r2SCAN run on Pt6SnSb (Fm-3m, No. 225) finished: cell volume per atom = 16.5 Å³ per atom
PBEsol run on Ba3MgZn2Cu6 (C2/m) finished: cell volume per atom = 22.3 Å³ per atom
PBEsol run on NbNi2 (P6/mmm, No. 191) finished: cell volume per atom = 12.6 Å³ per atom
HSE06 run on La6LuScO2 (Fm-3m) finished: cell volume per atom = 27.4 Å³ per atom
r2SCAN run on MgCdGe2P4 (I-4) finished: cell volume per atom = 22.2 Å³ per atom
r2SCAN run on KRb2VO4 (I-42m), at 2.5 GPa finished: cell volume per atom = 19.2 Å³ per atom
PBEsol run on Mn2CoPt (P4/mmm, No. 123) finished: cell volume per atom = 11.6 Å³ per atom
PBEsol run on SrReF6 (R-3, No. 148) finished: cell volume per atom = 20.3 Å³ per atom
HSE06+D3(BJ) run on HfSeTe (P3m1, No. 156) finished: cell volume per atom = 25.9 Å³ per atom
MACE-MPA-0 (machine-learned potential) run on Ba2PdPtGe6 (Amm2, No. 38) finished: cell volume per atom = 22.4 Å³ per atom
r2SCAN run on LaSi2Ge3 (Imm2, No. 44) finished: cell volume per atom = 20.3 Å³ per atom
vdW-DF-cx run on SrPt5 (P6/mmm) finished: cell volume per atom = 18.5 Å³ per atom [experimental value: volume 18.35 Å³/atom (diffraction)]
WC run on NaPbIrH6 (P3m1, No. 156) finished: cell volume per atom = 11.2 Å³ per atom
optB86b-vdW run on ordered In0.5Al0.5P0.5As0.5 (R3m, No. 160), under 1 GPa finished: cell volume per atom = 24.2 Å³ per atom
HSE06+D3(BJ) run on HfPt2S3Se3 (Cm, No. 8) finished: cell volume per atom = 20.1 Å³ per atom
HSE06 run on Zr3Sn (P63/mmc, No. 194) finished: cell volume per atom = 22.2 Å³ per atom [experimental value: Zr3Sn (Pm-3n): volume 22.31 Å³/atom (diffraction)]
WC run on YHfGe (P4/nmm, No. 129) finished: cell volume per atom = 22.2 Å³ per atom
PET-MAD-S 1.6 (machine-learned potential) run on GaAl2BN4 (I-4, No. 82), biaxially strained by -2% in the (001) plane finished: cell volume per atom = 9.1 Å³ per atom
r2SCAN run on CaMgSe2 (P4/mmm) finished: cell volume per atom = 23.6 Å³ per atom
GFN1-xTB (tight binding) run on ordered Ga0.4Al0.6P0.4As0.6 (R3m, No. 160) finished: cell volume per atom = 22.1 Å³ per atom
LDA run on ordered LaSe0.75S0.25At (Cm, No. 8) finished: cell volume per atom = 36.4 Å³ per atom
PBEsol run on InGa3N4 (Pmm2), at 16 GPa finished: cell volume per atom = 11.4 Å³ per atom
r2SCAN run on CsKNa2Te2 (P4mm) finished: cell volume per atom = 38.2 Å³ per atom
r2SCAN run on Rh2NiGe (P4/mmm, No. 123) finished: cell volume per atom = 12.9 Å³ per atom